DFT results

| crystal | space group | system | method | remark | result | experimental value |
|---|---|---|---|---|---|---|
| GeS2 | Fdd2 | (100) surface, 6.4 Å film | HSE06 | - | electron affinity 3.9 eV | - |
| Au6Cu5 | Immm, No. 71 | Au-site Ag (next to 5 Au and 6 Cu), 1/18 substitution | r2SCAN+SOC | doubtful: it includes the strain energy of another functional's geometry | substitution energy 0.3 eV | - |
| MgZrGa6 | P4/mmm, No. 123 | neutral vacancy on the Zr sublattice, 32-atom supercell, referenced to the pure elements | r2SCAN+SOC | - | formation energy 2.4 eV | - |
| Ga2SeS | P-3m1, No. 164 | sheet, 3-layer slab | rVV10 | doubtful | electron affinity 4.0 eV | - |
| MoPt2Ge3 | Pmc21 | (110) surface, 10.1 Å film | HSE06 | - | calculated band gap 0.0 eV | - |
| (0 0 1)-oriented Sc3BiTe2 surface | Immm, No. 71 | t_film = 6.2 Å | optB86b-vdW | doubtful: it includes the strain energy of another functional's geometry | surface energy 0.9 J/m² | - |
| SrCaCdP2 | Cmc21, No. 36 | - | r2SCAN | - | hole mass (harmonic mean over directions) 0.377 m_e; shear modulus (Hill average) 33.21 GPa; Young's modulus (Hill average) 81.60 GPa; Poisson's ratio (Hill average) 0.229; longitudinal speed of sound in a polycrystal 4.857 km/s; transverse speed of sound in a polycrystal 2.882 km/s | - |
| B2 YbIn | - | - | r2SCAN | - | lattice constant a 3.771 Å | a = 3.814 Å (CsCl type, 298 K) |
| BaHfS3 | Cmmm, No. 65 | Hf-site Nb, 1/6 substitution | PBE0 | - | calculated gap between filled and empty levels 1.450 eV; net spin moment of the cell 1 μB; largest spin moment on one atom 0.596 μB | - |
| Si8Ge5CSn2 | Pm | - | PBEsol | - | formation energy 0.2 eV per atom | - |
| Ge2N2O | Cmc21 | - | PBEsol | - | volume 14 Å³ per atom | volume = 13.68 Å³/atom (diffraction) |
| Rb4CdP2 | R-3m | Si substituting for P, 1 in 8 | HSE06 | doubtful | calculated widest gap near the Fermi level 0.776 eV; calculated gap between filled and empty levels 0.776 eV | - |
| hcp Co | P63/mmc, No. 194 | substitutional Sn atom, 1/36 substitution | r2SCAN | - | density of states within about 0.4 eV of the Fermi level 0.835 states/eV per atom; spin polarisation near the Fermi level -66.64 %; largest spin moment on one atom 1.868 μB | - |
| (0 0 1)-oriented HfZr2CN2 surface | I4/mmm, No. 139 | t_film = 13.8 Å | PBEsol | - | surface energy 1.3 J/m² | - |
| Mg2CdZnO4 | P3m1 | (11-20) surface, 8.3 Å film | PBEsol | - | electron affinity 4.1 eV | - |
| fluorite-type NpH2 | - | - | PBEsol+SOC | not the ground state; doubtful: differences from other cells or methods may come from unequal k-meshes, smearings or other settings | magnetic moment 1.1 μB per atom | - |
| Ta2Nb2V3C7 | R-3m, No. 166 | - | r2SCAN+SOC | - | density of states within about 0.4 eV of the Fermi level 0.454 states/eV per atom | - |
| ferroelectric LiNbO3 | R3c | Pt substituting for Li, 1 in 14 | HSE06 | - | calculated gap between filled and empty levels 1.492 eV; net spin moment of the cell 1 μB; largest spin moment on one atom 0.692 μB | - |
| CaAu5Ga | I-4m2, No. 119 | - | HSE06 | - | density of states within about 0.4 eV of the Fermi level 0.263 states/eV per atom | - |
| Na2MnSiSe4 | P-4, No. 81 | neutral vacancy on the Mn sublattice (site 2 of 2), simulation box of 32 atoms | evGW0@r2SCAN | - | calculated widest gap near the Fermi level 2.067 eV | - |
| NiPSe3 | C2/m, No. 12 | sheet, 2-layer slab | r2SCAN+rVV10 | not the ground state | ionization energy 5.2 eV | - |
| (0 1 0)-oriented Zr3TiVN5 surface | Imm2, No. 44 | t_film = 6.7 Å | HSE06 | not the ground state | work function 2.4 eV | - |
| YbCdGe | P31m, No. 157 | neutral Yb on the Cd site, 27-atom supercell, referenced to the pure elements | PET-OMat-S (machine-learned potential) | - | formation energy -0.7 eV | - |
| (1 0 0)-oriented LaIrAl3 surface | I4mm, No. 107 | t_film = 8.6 Å | vdW-DF-C09 | doubtful: it includes the strain energy of another functional's geometry | surface energy 1.7 J/m² | - |
| Hf5IrNi2 | Fmmm, No. 69 | neutral B at an interstitial site, simulation box of 32 atoms | r2SCAN | - | largest shift of a host atom 0.457 Å | - |
| (1 0 1)-oriented Hf3Si2 surface | P4/mbm, No. 127 | t_film = 9.6 Å | r2SCAN+SOC | - | work function 3.7 eV | - |
| SrAu3Ag2 | P6/mmm, No. 191 | - | r2SCAN | - | lattice constant a 5.662 Å; lattice constant c 4.607 Å | - |
| Fe8Ga | Immm, No. 71 | - | PBEsol | - | lattice constant a 2.806 Å; lattice constant b 8.417 Å; lattice constant c 8.420 Å; density 8.626 g/cm³; mean distance to the nearest neighbour 2.397 Å; mean distance from Ga to its 8 nearest neighbours 2.471 Å | - |
| (1 0 0)-oriented Ti6RhCu surface | I4/mmm, No. 139 | t_film = 10.6 Å | HSE06 | - | work function 4.1 eV | - |
| BaSrCu | P1, No. 1 | Cu-site Zn (site 2 of 2), 1/12 substitution | r2SCAN | doubtful: the cells may be in different spin or electronic states, so their differences needn't come from the stated change | substitution energy -0.6 eV | - |
| (10-10)-oriented SrMgSe2 surface | R-3m, No. 166 | t_film = 9.5 Å | r2SCAN | doubtful: the cells may differ in a second way, such as a distortion that only some of them made, so their differences needn't come from the stated change | electron affinity 3.1 eV | - |
| (10-11)-oriented hexagonal MgB2 surface | - | t_film = 8.5 Å | rMS-RPBEl | doubtful: it includes the strain energy of another functional's geometry | surface energy 1.8 J/m² | - |